First-principles data

* Ba2ZnSn [P21/m], Sb substituting for Sn, 1 in 8: PBEsol substitutional energy -0.74 eV
* PdZr$_2$S$_4$ [I4$_1$/amd], substitutional selenium impurity at the sulfur site (Se$_{S}$), 1-in-16 replacement: HSE06 calculated HOMO-LUMO gap 0.094 eV
* Al$_3$Ti$_2$Hf$_2$ [Cmmm], substitutional zirconium impurity at the hafnium site (Zr$_{Hf}$), 1-in-8 replacement: PBEsol substitutional energy -0.05 eV
* Na$_4$RbCsAs$_2$ [Pmm2]: SevenNet-0 (machine-learned potential) (remark: doubtful: it relaxed to a cell whose proportions differ from the given one's by over 8%) atomic volume 34.9 Å^3/atom
* double perovskite MnCoY$_2$O$_6$(010), d$_{slab}$ = 11.1 Å: PBEsol magnetization M 0.50 μB per atom
* Al$_3$Ga$_3$P$_4$As$_2$ [Cm], neutral antisite gallium on the arsenic sublattice (Ga$_{As}$) (site 2 of 2), calculated in a cell of 36 atoms: HSE06 (remark: doubtful: the moment doesn't fit the electron count, so bands are partly filled on this k-mesh) calculated width of the largest electronic gap close to E$_F$ 0.808 eV, calculated HOMO-LUMO gap 0.000 eV, net spin magnetization integrated over the cell 1 μB, maximum atom-resolved spin moment 0.195 μB
* Nb$_2$Ta$_2$Hf [R-3m]: r²SCAN a-axis length 4.744 Å, cell length c 14.41 Å, mass density 12.88 g/cc, mean nearest-neighbour (NN) spacing 2.799 Å, minimum atomic pair distance r$_{min}$ 2.678 Å
* ceria (CeO$_2$) [Fm-3m], substitutional rhenium impurity at the cerium site (Re$_{Ce}$), 1-in-16 replacement: r²SCAN (remark: doubtful) calculated width of the largest electronic gap close to E$_F$ 2.126 eV, calculated HOMO-LUMO gap 0.000 eV; vs expt.: undoped CeO2 (fluorite, Fm-3m): band gap 3.2 eV (single crystal, UV-visible absorption)
* Ni$_3$Pt$_3$Mo(0001) [P6$_3$/m], d$_{slab}$ = 6.4 Å: r²SCAN vacuum work function 5.34 eV
* Nb$_3$Ti(110) [Fm-3m], d$_{slab}$ = 9.2 Å: HSE06 mean density of states in a window of roughly ±0.2 eV centred on E$_F$ 1.133 states/eV per atom
* SrN6 [Fddd], (010) surface, 11.5 Å film: r²SCAN ionization potential (IP) 5.84 eV
* TlAuI6 [C2/m], (010) surface, 11.2 Å film: MACE-MPA-0 (machine-learned potential) surface energy 0.06 J m-2
* VTi$_2$Si$_3$(010) [Amm2], d$_{slab}$ = 3.7 Å: r²SCAN (remark: doubtful) vacuum work function 4.45 eV
* Mo$_4$As$_5$P [Cm]: PBEsol ΔE$_f$ -0.28 eV atom⁻¹
* VTiSi$_4$ [C2/m], neutral vacant vanadium site (Va$_{V}$), pure-element reservoirs, 36-atom supercell: LDA (remark: doubtful: it includes the strain energy of another functional's geometry) defect formation energy 1.64 eV
* Cu$_2$AuLa$_2$ [P4/mbm], substitutional cadmium impurity at the copper site (Cd$_{Cu}$), 1-in-12 replacement: PBEsol substitutional energy 0.25 eV
* Ti3Ta3Ge4 [C2], As substituting for Ge (site 2 of 3), 1 in 12: r2SCAN+SOC mean density of states in a window of roughly ±0.4 eV centred on E$_F$ 0.349 states/eV per atom
* MnCoS$_3$(010) [P2$_1$/m], d$_{slab}$ = 8.2 Å: LDA (remark: doubtful) magnetization M 0.16 μB per atom
* AgInSe2 [Pna21], (100) surface, 11.0 Å film: rMS-RPBEl calculated band gap 1.00 eV; vs expt.: bulk AgInSe2 (chalcopyrite, I-42d): band gap 1.24 eV (300 K)
* Ni$_3$Fr$_2$Te$_4$(110) [Fmmm], d$_{slab}$ = 8.6 Å: r²SCAN vacuum work function 3.23 eV
* Ni3Cu [P4/mmm], (110) surface, 7.0 Å film: vdW-DF-cx magnetization M 0.44 μB per atom
* Ga$_2$PSb(110) [I-42d], d$_{slab}$ = 12.3 Å: HISS calculated band gap 1.64 eV
* Mn2Co [I41/amd], (001) surface, 15.6 Å film: PBEsol (remark: not the ground state; doubtful) calculated band gap 0.00 eV
* InAuCa(100) [Pnma], d$_{slab}$ = 3.6 Å: WC vacuum work function 2.33 eV
* Pb5Sn3S4Se4 [Pmm2], In substituting for Sn (site 3 of 3), 1 in 6: TM (remark: doubtful: it includes the strain energy of another functional's geometry) substitutional energy 0.25 eV
* Al$_2$Cu$_9$Sc [C2/m], neutral oxygen at an interstitial site (O$_{i}$), calculated in a cell of 36 atoms: r2SCAN+D3(BJ)-ATM mean density of states in a window of roughly ±0.4 eV centred on E$_F$ 0.373 states/eV per atom
* Zr4N3 [I4/mmm], neutral N interstitial, 35-atom cell: r²SCAN maximum displacement of a host atom from its unrelaxed position 0.057 Å
* monoclinic AuGa₅Te₈ [C2], neutral Te self-interstitial (Teᵢ), relative to the pure elements, supercell of 56 atoms: MS-B86bl (remark: doubtful: it includes the strain energy of another functional's geometry) defect formation energy 1.79 eV
* SnHfGe$_2$O$_8$ [Cmmm]: vdW-DF3-opt2 hole conductivity effective mass (directional harmonic mean) 1.542 mₑ
* IrRhCoCu [P3m1]: r²SCAN lowest zone-centre optic mode frequency (negative when imaginary) 80.06 cm⁻¹
* Cu$_3$Pd$_{13}$ [Amm2], neutral vacant copper site (Va$_{Cu}$) (next to 1 Cu and 11 Pd), supercell of 32 atoms, under palladium-rich conditions: PBEsol defect formation energy 1.45 eV
* Ir$_7$Mn$_4$Ge$_6$ [Im-3m]: r2SCAN+rVV10 (remark: not the ground state) mean density of states in a window of roughly ±0.4 eV centred on E$_F$ 0.418 states/eV per atom, spin polarisation near the Fermi level 24.47 %, maximum atom-resolved spin moment 4.259 μB; vs expt.: ordered moment 4.11 μB (for Mn, 10 K, neutron powder diffraction)